DFT results

Task: estimate the Boltzmann equation in r2SCAN result for Ca3CdO4 [Cmmm].
Answer: share of the lattice thermal conductivity that is tunnelling between modes at 300 K by the Boltzmann equation in r2SCAN 4.00 %, ratio of the best direction's lattice thermal conductivity to the worst's at 300 K by the Boltzmann equation in r2SCAN 1.30, lattice thermal conductivity in its worst direction at 300 K by the Boltzmann equation in r2SCAN 8.80 W/(m K), mean width of the phonons, as a share of their frequency, at 300 K by the Boltzmann equation in r2SCAN 2.00 %, mean lattice thermal conductivity at 300 K by the Boltzmann equation in r2SCAN 9.98 W/(m K) and mean lattice thermal conductivity in r2SCAN at 300 K in grains of 20 nm 4.2 W/(m K)

Task: estimate the r2SCAN+D4 result for hexagonal Tb-Hg compound TbHg2 [P6/mmm, No. 191] (remark: 4f moments left out; the magnetic order is undecided).
Answer: net magnetic moment 0.07 μB per atom

Task: estimate the derived from AMSET without the carriers' screening of phonons (r2SCAN's bands fitted to HSE06's, with spin-orbit coupling), and from the phonons' Boltzmann equation (r2SCAN) result for triclinic Fe3Al2Si3 (iron aluminum silicide) [P-1, No. 2].
Answer: peak figure of merit with holes at 600 K for the lattice scaled from 300 K 0.228

Task: estimate the r2SCAN result for RhPd2Be3 [P4/mmm].
Answer: bulk modulus 197 GPa

Q: What does r2SCAN give for the (100) surface of LaNi4As2 [P42/mnm]?
A: The work function is 4.27 eV.

Task: estimate the the Bethe-Salpeter equation (on r2SCAN's bands) result for tetragonal As2O5 [P4_12_12, No. 92].
Answer: binding energy of the lowest singlet exciton by the Bethe-Salpeter equation 0.535 eV, height of the lowest singlet exciton above the lowest triplet 140.2 meV and separation of the lowest singlet from the first that isn't dark 145 meV

Q: What does r2SCAN give for the (105) face of orthorhombic Sr3GeBr2 [Immm, No. 71]?
A: The surface energy is 0.33 J/m².

Q: What does r2SCAN+rVV10 give for WZ InP?
A: The volume is 25.5 Å³ per atom.
Experimentally, InP (F-43m) has a volume of 25.03 Å³/atom (diffraction).

Task: estimate the Boltzmann equation in PET-MAD, on a structure that the potential relaxed and DFT didn't result for orthorhombic Cd2SiO5 [Imm2, No. 44] (temperature: 300).
Answer: share of the lattice thermal conductivity that is tunnelling between modes at 300 K by the Boltzmann equation in a learned potential 16.26 %, share of the heat-carrying phonons' scattering that is by four-phonon collisions at 300 K by the Boltzmann equation in a learned potential 24.4 %, free path beyond which half of the heat is carried at 300 K by the Boltzmann equation in a learned potential 30.8 nm, lattice thermal conductivity along a at 300 K by the Boltzmann equation in a learned potential 1.63 W/(m K), lattice thermal conductivity along b at 300 K by the Boltzmann equation in a learned potential 1.00 W/(m K) and lattice thermal conductivity along c at 300 K by the Boltzmann equation in a learned potential 1.56 W/(m K)

Task: estimate the r2SCAN result for Fe4AlSi3 [P4/mmm].
Answer: shear modulus 166 GPa and Young's modulus 410 GPa

Task: estimate the r2SCANh result for 4H-ZnS [P6_3mc, No. 186].
Answer: net magnetic moment 0.00 μB per atom

Task: estimate the r2SCAN result for the (010) face of monoclinic KSrBAs2O8 [Cc, No. 9].
Answer: surface energy 0.79 J/m²

Task: estimate the r2SCAN+rVV10 result for rhombohedral MnSnF6 (manganese tin fluoride) [R-3, No. 148].
Answer: volume 13.5 Å³ per atom
In the lab, it shows a volume of 14.93 Å³/atom (diffraction).

Q: What does HSE06 give for cubic Rb2NaCrF6 (rubidium sodium chromium fluoride) [Fm-3m, No. 225]?
A: The free path beyond which half of the heat is carried at 300 K by the Boltzmann equation in HSE06 is 20.0 nm, the share of the heat-carrying phonons' scattering that is by four-phonon collisions at 300 K by the Boltzmann equation in HSE06 is 27.7 % and the rise in the lattice thermal conductivity in HSE06 at 300 K with one isotope of each element is 0.23 %.

Task: estimate the r2SCAN result for tetragonal B2AsP [I-42d, No. 122].
Answer: calculated band gap 1.36 eV

Task: estimate the strained cells' levels (r2SCAN, without spin-orbit coupling) result for ZnGa2S4 [P-42m].
Answer: electrons' deformation potential 5.5 eV

Task: estimate the r2SCAN result for orthorhombic MgAlO(BO3) [Pnma, No. 62].
Answer: shear modulus 92 GPa and Young's modulus 235 GPa

Q: What does vdW-DF-cx give for PdTe2 [P-3m1]?
A: The net magnetic moment is 0.00 μB per atom.

Q: What does r2SCAN+rVV10 give for MgRhP [P21/c]?
A: The calculated band gap is 0.00 eV.

Q: What does r2SCAN+DMFT at 600 K with U = 12 eV and a fixed double counting, paramagnetic give for SrCu3Ru4O12 [Im-3] (u: 12.0, double counting: fixed, kelvin: 600)?
A: The paramagnet's gap by DMFT is 0.0 eV.

Task: estimate the r2SCAN result for tetragonal DyAgTe2 (dysprosium silver telluride) [P-42_1m, No. 113].
Answer: volume 29.7 Å³ per atom

Task: estimate the r2SCAN+rVV10 result for hexagonal Sr(SH)Br [P6_3mc, No. 186].
Answer: bulk modulus 25 GPa

Task: estimate the r2SCAN result for In7Pb2 [P-31m].
Answer: volume 27.5 Å³ per atom

Q: What does DD-r2SCANH with spin-orbit coupling give for BiScO4 [P2/c]?
A: The calculated band gap is 3.09 eV.

Task: estimate the r2SCAN+rVV10 result for tetragonal La3Si2 (lanthanum silicide) [P4/mbm, No. 127].
Answer: density 5.63 g/cm³, energy above competing phases 10 meV/atom, cohesive energy 5.18 eV/atom and states at Fermi level 0.79 per eV per atom
In experiments on it, the density is 5.633 g/cm³ (X-ray).

Task: estimate the r2SCAN result for orthorhombic Y-Pd compound YPd [Cmcm, No. 63].
Answer: volume 22.3 Å³ per atom

Q: What does Boltzmann equation in r2SCAN give for tetragonal Al2CS [I-42d, No. 122]?
A: The share of the lattice thermal conductivity that is tunnelling between modes at 300 K by the Boltzmann equation in r2SCAN is 0.40 %, the ratio of the lattice thermal conductivity in r2SCAN at 300 K in the best direction to that in the worst is 1.12, the lattice thermal conductivity in r2SCAN at 300 K in the worst direction is 62.2 W/(m K), the mean width of the phonons, as a share of their frequency, in r2SCAN at 300 K is 0.3 % and the mean lattice thermal conductivity at 300 K by the Boltzmann equation in r2SCAN is 64.62 W/(m K).

Task: estimate the r2SCAN result for the (21-32) face of hexagonal Zr5Sn3N (zirconium tin nitride) [P6_3/mcm, No. 193].
Answer: surface energy 1.63 J/m²

Q: What does r2SCAN give for cubic Ta-Ni-Al compound TaNi4Al3 [Im-3m, No. 229]?
A: The density is 8.21 g/cm³, the energy above competing phases is 100 meV/atom, the cohesive energy is 5.15 eV/atom and the states at Fermi level is 0.56 per eV per atom.

Q: What does Boltzmann equation in r2SCAN give for Ca6ThO8 [Fm-3m]?
A: The share of the lattice thermal conductivity that is tunnelling between modes at 300 K by the Boltzmann equation in r2SCAN is 7.87 %, the ratio of the best direction's lattice thermal conductivity to the worst's at 300 K by the Boltzmann equation in r2SCAN is 1.00, the lattice thermal conductivity in its worst direction at 300 K by the Boltzmann equation in r2SCAN is 4.68 W/(m K), the mean width of the phonons, as a share of their frequency, at 300 K by the Boltzmann equation in r2SCAN is 3.28 %, the mean lattice thermal conductivity at 300 K by the Boltzmann equation in r2SCAN is 4.68 W/(m K) and the mean lattice thermal conductivity in r2SCAN at 300 K in grains of 20 nm is 2.04 W/(m K).

Q: What does r2SCAN give for rhombohedral BaAlBO4 [R3, No. 146]?
A: The shear modulus is 56 GPa and the Young's modulus is 143 GPa.

Q: What does r2SCANh give for monoclinic Rb4NaNb5O15 (rubidium sodium niobium oxide) [Pm, No. 6]?
A: The calculated band gap is 3.04 eV.